Calculated properties

r2SCAN run on MgGeAsP [I212121] finished: mean high-frequency relative permittivity = 9.144, static refractive index n(0) averaged over directions = 3.024
r2SCANh run on CsTlTiCl5Br [Imm2] finished: calculated band gap = 2.90 eV
HSE06 run on Z-phase NbCrN finished: V/N = 10.9 Å³/atom; vs experimental value: volume = 11.36 Å³/atom (diffraction)
mBEEF run on cubic aluminium nitride [F-43m], (001)-plane biaxial strain: +3%, cell clamped out of plane finished: ΔE vs. the undeformed cell = 25.51 meV per atom, mean in-plane normal stress in the tension-positive convention = 12.82 GPa